Calculated properties

We ran rev-vdW-DF2 on trigonal Se (space group P3221) (remark: doubtful: it relaxed to a cell whose proportions differ from the given one's by over 8%) and found that its cell volume per atom is 25.2 A^3/atom. When it is measured, the volume is 27.26 Å³/atom (diffraction).
When CdFGeKO3 (space group P-6m2) is calculated with GGA-PBEsol, the cell volume per atom is 17.0 A^3/atom.